We ran HSE on PdSiS2Te (space group C2/m, no. 12) and found that its calculated band gap is 1.65 eV.
We ran HISS on MgRh4CoGa2 (space group P4/mmm, no. 123) (shear strain of +1.2% between the [001] and [110] directions) and found that its calculated band gap is 0.00 eV.
We ran HSEsol on UCu2Si2 (space group I4/mmm, no. 139) and found that its calculated band gap is 0.00 eV. In experiments on it, the band gap is 0 eV (a metal, no gap).
When GeSe2 (space group P2_1/c, no. 14) (with the lattice vectors of SiSe2) is calculated with rev-vdW-DF2, the calculated band gap is 0.97 eV. As measured, unstrained GeSe2 (amorphous) has an optical gap of 2.24 eV (298 K, approximate).
We ran HSE on SrHOF (space group P6_3mc, no. 186) (shear strain of +3% between the [1-100] and [11-20] directions) and found that its calculated band gap is 6.45 eV.
When RbNaTa2O6 (space group Amm2, no. 38) is calculated with HSE06@PBE, the calculated band gap is 3.93 eV.
When Nb5As (space group Cmmm) is calculated with r²SCAN, the calculated band gap is 0.00 eV.
We ran GGA-PBEsol on Mg2CdZnTe4 (space group Pm) and found that its calculated band gap is 1.23 eV.
We ran MN12-L on A-La2O3 (shear strain of +5.4% between the [11-20] and [1-100] directions) and found that its calculated band gap is 3.78 eV. Experiment gives unstrained La2O3 (P-3m1) a band gap of 6.0 eV (approximate).
When Y5Mn3Sb8 (space group R-3m, no. 166) is calculated with HSE, the calculated band gap is 0.00 eV.
We ran GGA-PBEsol on Ti2CoAl5 (space group P4/mmm, no. 123) (at 1.5 gigapascals) and found that its calculated band gap is 0.00 eV.
When AgZn2GaO4 (space group I-42m, no. 121) (at 8 gigapascals) is calculated with r²SCAN, the calculated band gap is 0.45 eV.
We ran HSE on La2Au3Al4Ge (space group P-4m2, no. 115) ([100] axis strained uniaxially by -1%) and found that its calculated band gap is 0.00 eV.
When Mn (space group Fm-3m) (at 10 GPa) is calculated with HSE, the calculated band gap is 0.00 eV. Experimentally, Mn (P4132) at ambient pressure has a band gap of 0 eV (a metal, no gap).
When AuCd-type MoIr is calculated with optB86b-vdW, the calculated band gap is 0.00 eV. Experiment gives MoIr (Pmma) a band gap of 0 eV (a metal, no gap).
When Ga2YB2N5 (space group R3m, no. 160) is calculated with DFT-LDA, the calculated band gap is 1.62 eV.
When Sr2ZnO2I2 (space group C2/m) is calculated with GGA-PBEsol, the calculated band gap is 3.23 eV.
When Bi3SbSe3 (space group P2_1/m, no. 11) is calculated with HSE, the calculated band gap is 0.83 eV.
We ran HSE on Pt5Cu (space group Amm2, no. 38) and found that its calculated band gap is 0.00 eV.
When wolframite-type NiMoO4 (space group P2/c, no. 13) (spin spiral with a rotation angle of 120°) is calculated with HSE, the calculated band gap is 2.76 eV. In the lab, NiMoO4 (P2/c) shows a band gap of 1.7 eV (polycrystal, 295 K, optical reflectance edge).
When a sheet of GeBiSbTe4 is calculated with HSE06@PBE, the calculated band gap is 1.19 eV.
We ran GW (G0W0 from r2SCAN) on Sn2Ge5Se3Te4 (space group Cm) (+3% biaxial strain in the (100) plane) and found that its calculated band gap is 0.26 eV.
We ran HSE on Rb2Al2PbSn (space group P4mm, no. 99) (shear strain of +4.5% between the [110] and [001] directions) and found that its calculated band gap is 0.00 eV.
We ran TASK on Al2W2O7 (space group C2/m) and found that its calculated band gap is 0.00 eV.
When MgLa3Fe (space group Pm-3m, no. 221) is calculated with PBEsol+DMFT, the calculated band gap is 0.00 eV.
We ran rVV10 on C18H12Br4 (space group P-1) and found that its calculated band gap is 1.23 eV.
When PuRhGa (space group P-62m, no. 189) is calculated with HISS (remark: not the ground state), the calculated band gap is 0.00 eV.
We ran HSE on Ba2NiAg3Si2 (space group P3m1, no. 156) (at 2 gigapascals) and found that its calculated band gap is 0.00 eV.
When PtTi (space group Pnma, no. 62) is calculated with HISS, the calculated band gap is 0.00 eV.
When Co3Ni (space group P-6m2) is calculated with PBEsol+DMFT, the calculated band gap is 0.00 eV.
When TiSeO (space group P31) (on the lattice of GeSeO) is calculated with r²SCAN, the calculated band gap is 1.45 eV.
When SnAs4Se7 (space group P-3m1, no. 164) ([11-20] axis strained uniaxially by +1.2%) is calculated with B1WC, the calculated band gap is 0.70 eV.